Calculated properties

crystal & symmetry & system & expt. & functional & remark & result \\
\hline
Ga2Al2SrBaO8 & P-3 & - & - & PBEsol+D3 & doubtful: it includes the strain energy of another functional's geometry & excess enthalpy over a mechanical mixture of P-31m BaSrAl4O8 and P-31m BaSrGa4O8 1.026 meV atom⁻¹ \\
VBaN3 & Cmcm & at a pressure of 4 GPa & - & r2SCAN meta-GGA & - & minimum optical phonon frequency ω_min at the Γ point (imaginary modes negative) -392.3 cm^-1 \\
MoGeO2 & C2/m & using the MoSnO2 cell parameters & - & LDA+U & - & net magnetization 0.00 μB per atom \\
Sn2YZn & P4/mmm & - & - & HSEsol & - & G_VRH 24.98 GPa; Hill-averaged Young's modulus 67.12 GPa; single-crystal elastic constant C11 96.33 GPa; single-crystal elastic constant C12 67.88 GPa; single-crystal elastic constant C13 52.36 GPa; single-crystal elastic constant C33 106.2 GPa \\
Ga4PAs3 & P-4m2 & - & - & r2SCAN meta-GGA & without LO-TO splitting & highest phonon wavenumber at q = 0 (without LO–TO splitting) 357 cm^-1 \\
TiSiO4 & F-43m & - & - & DFT (PBEsol) & - & CBM effective mass 3.62 m_e \\
AlInBa2O5 & Imma & - & AlInBa2O5 (P63/mmc): volume = 15.78 Å³/atom (diffraction) & MACE-MPA-0 (machine-learned potential) & - & volume 15.9 Å^3/atom \\
SnNi2Ti & Fm-3m & - & formation enthalpy = -0.485 eV/atom (298 K, direct reaction calorimetry) & OFR2 & - & ΔEf -0.45 eV per atom \\
InO & I4/mmm & +1% biaxial strain parallel to (001) & - & r2SCAN meta-GGA & - & cell parameter a 3.962 angstrom; c-axis length 9.449 angstrom; D_calc 5.858 g/cc; mean nearest-neighbour distance 2.208 angstrom; shortest bond length from O to its first coordination sphere 2.208 angstrom; maximum distance from O to its first-shell neighbors 2.208 angstrom \\
Al2GaN3 & I4/mmm & +0.8% biaxial strain parallel to (001) & - & r2SCAN meta-GGA & - & volume 8.7 Å^3/atom \\
Ru2CrV & P4/mmm & - & - & BLYP & - & volume 14.1 Å^3/atom \\
wurtzite BeO & P63mc & -1% biaxial strain parallel to (10-10) & unstrained BeO (bromellite (wurtzite type), P63mc): refractive index = 1.719 (at 589 nm); unstrained BeO (wurtzite, P63mc): exciton binding energy = 175 meV & HSE06+BSE & - & exciton binding energy (lowest direct state) 0.667 eV; energy of the first bright exciton 9.072 eV; refractive index n at 589 nm with electron-hole interaction 1.787 \\